DFT results

According to mTASK, Cs3MnCl5 (space group I4/mcm, no. 140) has a magnetization M of 0.56 μB per atom.
At the MS1 level, GdCN2F (space group Cmcm, no. 63) shows a magnetization M of 1.40 μB per atom.
According to r²SCAN, AgNi3Cu2 (space group P-3m1) (on the lattice of CoNi3Cu2) has a magnetization M of 0.20 μB per atom.
At the r2SCAN+rVV10 level, Au2Co2TeO6 (space group C2/m, no. 12) (at the lattice parameters of Ag2Co2TeO6) shows a magnetization M of 0.54 μB per atom.
According to r²SCAN, RbLi6VO6 (space group R-3m, no. 166) has a magnetization M of 0.00 μB per atom.
At the PBEsol+SOC level, Na2VS2F (space group C2/m) shows a magnetization M of 0.00 μB per atom.
According to PBEsol, Mo3Ru3Co2 (space group Pmm2, no. 25) has a magnetization M of 0.15 μB per atom.
According to r2SCAN+rVV10, Ru3Si (space group Fm-3m, no. 225) has a magnetization M of 0.76 μB per atom.
According to PBEsol, RbErS2 (space group R-3m, no. 166) (uniaxially strained by -1% along [1-100]) has a magnetization M of 0.75 μB per atom.
According to GAM, Fe2PdPtTe8 (space group C2/m, no. 12) has a magnetization M of 0.21 μB per atom.
According to LDA, Mn2FeGe3 (space group Cmmm) has a magnetization M of 0.81 μB per atom.
According to HSE12s, Co4RhNiAl6 (space group Imm2) (-1% uniaxial strain along [001]) has a magnetization M of 0.44 μB per atom.
At the HSE06 level, V5S8 (space group C2/m, no. 12) (+1.5% biaxial strain parallel to (100), zero out-of-plane strain) shows a magnetization M of 0.69 μB per atom.
According to r²SCAN, Fe3AlB4 (space group Pmmm, no. 47) has a magnetization M of 0.52 μB per atom.
According to optPBE-vdW, CoRh2Pd2 (space group I4/mmm, no. 139) (at the lattice parameters of CoPt2Pd2) has a magnetization M of 0.72 μB per atom.
According to WC, TaCo2 (space group Fd-3m, no. 227) has a magnetization M of 0.18 μB per atom.
At the HSE06 level, Rb2NiF5 (space group P4/mmm, no. 123) (moments aligned ferromagnetically) shows a magnetization M of 0.12 μB per atom.
According to PBEsol, MnCrF6 (space group R-3, no. 148) has a magnetization M of 0.88 μB per atom.
At the HSE12s level, OsS2Br12 (space group C2/m, no. 12) shows a magnetization M of 0.13 μB per atom.
According to MGGAC, Mn2Co3Pt4Ni3 (space group P2/m, no. 10) has a magnetization M of 1.42 μB per atom.
At the PBEsol level, MnAl (space group P4/mmm, no. 123) shows a magnetization M of 1.14 μB per atom.
At the PBEsol level, HgCoC4N4Se4 (space group I-4) (+1.6% biaxial strain in the (001) plane, other dimensions held) (remark: doubtful: it relaxed to a cell whose proportions differ from the given one's by over 8%) shows a magnetization M of 0.21 μB per atom.
According to r²SCAN, Cs2NaVI6 (space group P-3m1, no. 164) (shear strain of +4.5% between the [1-100] and [0001] directions) has a magnetization M of 0.20 μB per atom.
According to LDA, CoRuAg14 (space group Cmmm) has a magnetization M of 0.09 μB per atom.
At the r²SCAN level, Fe3CoPdMn (space group P3m1, no. 156) shows a magnetization M of 2.40 μB per atom.
According to PBEsol, Mn2FePtNi2 (space group P4mm, no. 99) has a magnetization M of 1.95 μB per atom.
According to PBEsol, CoSnO3 (space group R-3) (-3% uniaxial strain along [0001]) has a magnetization M of 0.60 μB per atom.
According to PBEsol+SOC, Mn2CoSn (space group F-43m, no. 216) (at 20 gigapascals) (remark: doubtful) has a magnetization M of 0.75 μB per atom. When Mn2CoSn (F-43m) at ambient pressure is measured, the saturation moment per atom is 0.745 μB (polycrystal, 5 K, SQUID).
According to SCAN+rVV10, LuMn2Si2 (space group I4/mmm, no. 139) has a magnetization M of 0.89 μB per atom.
According to optPBE-vdW, CoRhBr6 (space group R-3) has a magnetization M of 0.47 μB per atom.
At the WC level, perovskite SrVO3 (remark: doubtful: the k-mesh, or the interpolation on it, may be too coarse) shows a magnetization M of 0.06 μB per atom.
At the LDA level, α-O (space group C2/m) (started as C2/c) shows a magnetization M of 1.00 μB per atom.